Simulation summary

HfTiSi2, (100) film, about 7 Å thick (on the ordered crystal's own axes), with Ta for the outermost Ti | revPBE | work function 3.6 eV
Ag (Fm-3m), (001) surface, 4.1 Å film | PBEsol | DOS within ~0.2 eV of EF 0.323 states/eV per atom
CoFe (R-3m, rhombohedral) | PET-OMat-S (machine-learned potential) | volume per atom 11 Å3/atom [experimental value: CoFe (Pm-3m): volume = 11.66 Å³/atom (diffraction)]
C4NbTi3 (Pmmm, orthorhombic), substitutional N impurity at the C site (N_C) (site 3 of 3), 1/16 substitution | PBEsol | DOS within ~0.4 eV of EF 0.275 states/eV per atom
ordered In0.5Ga0.5N (P3m1, trigonal), neutral Ga interstitial (Ga_i), 48-site supercell | PBEsol (remark: doubtful: the moment doesn't fit the electron count, so bands are partly filled on this k-mesh) | calculated largest eigenvalue gap in the neighborhood of the Fermi level 0.401 eV | calculated HOMO-LUMO energy gap ΔEHL 0.000 eV [experimental value: In0.5Ga0.5N (alloy, wurtzite, P63mc): band gap = 1.75 eV (film, 295 K, optical absorption)]
Bi2MnAlO6 (R3) | AM05 | magnetic moment per atom 0.4 μB/atom
GaS4Sb3Te2 (Cm, monoclinic) | SevenNet-0 (machine-learned potential) (remark: doubtful: it includes the strain energy of another functional's geometry) | ΔEf -0.2 eV/atom
ordered Ga0.8Al0.2P (Cm, monoclinic), substitutional As impurity at the P site (As_P) (site 4 of 5), 1/15 substitution | SCAN (remark: doubtful: it includes the strain energy of another functional's geometry) | substitution energy E_sub 0.3 eV
MgO2 (magnesium peroxide) (R-3m, rhombohedral) | MACE-MPA-0 (machine-learned potential) | volume per atom 10 Å3/atom
ordered HfRuAs0.5P0.5 (P-6, hexagonal) | PBE | DOS within ~0.4 eV of EF 0.470 states/eV per atom
ordered W0.5Mo0.5Se2 (Pmma, orthorhombic), atomically thin sheet, layer number N = 1 | optB88-vdW | hole effective mass (harmonic mean over directions) 0.556 mₑ
InGa5Se4S2 (Cm), sheet, 1 layer | PBE+D3(BJ) | mean nearest-neighbour (NN) spacing 2.433 Å | distance between the outermost atomic planes 5.079 Å | unit-cell edge length a 3.764 Å | b-axis lattice constant 19.53 Å